Simulation summary

At the DFT (LDA) level, Al2PAs (space group R-3m) (+2.4% biaxial strain in the (0001) plane) shows a density of states within about 0.2 eV of the Fermi level of 0.339 states/eV per atom, an energy relative to the unstrained cell of 8.697 meV/atom and a mean in-plane stress, positive in tension of 3.446 GPa.
At the DFT-HSE06 level, AlPd2V (space group Fm-3m) (lattice fixed to that of VNi2Al) shows a lowest optical phonon at the zone centre (negative if imaginary) of 183.9 cm⁻¹.
At the DFT-r2SCAN level, infinite-layer CuSrO2 (+1.5% strain applied along the [100] axis) shows a computed band gap of 0.0 eV. In the lab, unstrained CuSrO2 (Cmcm) shows a band gap of 1.42 eV (single crystal, 300 K, polarized absorption).
According to DFT-HSE06, ZnPt2ScLa (space group I-4m2) (lattice fixed to that of SrScPt2Zn) has a computed band gap of 0.0 eV.
At the DFT-PBEsol level, ZnNiY2Si2 (space group Pmm2) (remark: without LO-TO splitting) shows a top optical phonon of 376 cm-1.
According to r2SCAN+D3(BJ), NbInO4 (space group Pnc2) (+2.4% biaxial strain parallel to (001)) has a lowest optical phonon at the zone centre (negative if imaginary) of 124.4 cm⁻¹, a mean electronic relative permittivity of 4.922 and a long-wavelength refractive index (mean over directions) of 2.219.
At the DFT-PBEsol level, Sc2LaNC2 (space group P-3m1) shows an elastic constant C33 of 242.1 GPa, an elastic constant C44 of 20.26 GPa, a Poisson's ratio (Hill average) of 0.377, a longitudinal speed of sound in a polycrystal of 5.991 km/s, a transverse speed of sound in a polycrystal of 2.663 km/s and an elastic Debye temperature of 370.8 K.
At the N12 level, NdTeSe2O (space group P4/nmm) shows a net moment of 0.6 μB/atom.